Calculated properties

According to PET-OMat-S (machine-learned potential), ordered Al0.75Ga0.25P (P-43m, no. 215) (under uniaxial strain of -1.5% in the [001] direction) has an E_strain of 1.168 meV per atom and a uniaxial stress σ (positive in tension) of -1.221 GPa.

According to DFT (PBEsol), an isolated sheet of IrO2 (+1% equibiaxial in-plane strain) has a min. optical phonon freq. at Γ (imag. as negative) of 394.3 cm-1.

At the r2SCAN meta-GGA level, Al4NAsSb2 (R3m, no. 160) shows a density of states N(E) averaged over approximately EF ± 0.2 eV of 0.150 states/eV per atom.

At the PET-OMAD-S (machine-learned potential) level, Sn (Pm-3m, no. 221) shows a mean atomic volume of 27.8 Å3/atom. Experiment gives Sn (I41/amd) a volume of 27.06 Å³/atom (298 K, diffraction).

According to DFT (PBEsol), GaAlCO (P3m1, no. 156) (under an applied pressure of 15 GPa) (remark: doubtful: the average over energy may be far from the value at the Fermi level itself, and can even change the other way) has a density of states N(E) averaged over approximately EF ± 0.2 eV of 0.108 states/eV per atom.

At the BLYP level, Rb2Ni3S4 (Fmmm, no. 69) shows a computed minimum vertical band gap of 1.021 eV.

According to DFT (PBEsol), half-Heusler TiNiSn has a min. optical phonon freq. at Γ (imag. as negative) of 225.9 cm-1.

At the DFT (PBEsol) level, rock-salt CdS (Fm-3m, no. 225) shows a unit-cell parameter a of 5.409 Å, a calculated density of 6.064 g cm⁻³ and a mean nearest-neighbour distance of 2.704 Å. Experimentally, it has a = 5.464 Å (powder). Experimentally, CdS (wurtzite, P63mc) has a density of 4.84 g/cm³.

At the r2SCAN+D3(BJ) level, SnSe2 (Ibam, no. 72) (under uniaxial strain of +1% in the [100] direction) shows a maximum first-shell bond length around selenium of 2.553 Å.

According to DFT (PBEsol), Hf3SnO8 (Pmm2, no. 25) (under uniaxial strain of +2% in the [100] direction) has a hole conductivity effective mass (directional harmonic mean) of 1.450 m_0.

At the PET-OMat-S (machine-learned potential) level, ordered KTa0.5Nb0.5O3 (P4/mmm, no. 123) (shear strain of +3% between the [110] and [001] directions) shows an E_strain of 3.401 meV per atom and a shear stress σs of 2.761 GPa.

According to revPBE, Ti2HfCN2 (I4mm) has a density of states N(E) averaged over approximately EF ± 0.2 eV of 0.322 states/eV per atom.